Calculated properties

Cs3AsS3 (R3m) by r²SCAN+D4 => mh* (harmonic average over directions) 2.237 m_e
MnSi2 (P4/mmm) by SCAN => electronic DOS in a window of about ±0.2 eV centered on the Fermi energy 0.370 states/eV per atom, ⟨vF⟩ 2.255 10⁵ m/s, spin polarization near the Fermi level -80.31 %, largest on-site spin moment 0.869 μ_B
Mg3BN3 (P63/mmc), -0.5% biaxial strain in the (11-20) plane by PET-OMat-S (machine-learned potential) => mean atomic volume 13 Å³/atom; vs measured: unstrained Mg3BN3 (P63/mmc): volume 12.46 Å³/atom (diffraction)
Ba2IrZnO6 (Fm-3m), (001) in-plane biaxial strain of -1% by DFT (r2SCAN) (remark: not the ground state) => theoretical energy gap 0.3 eV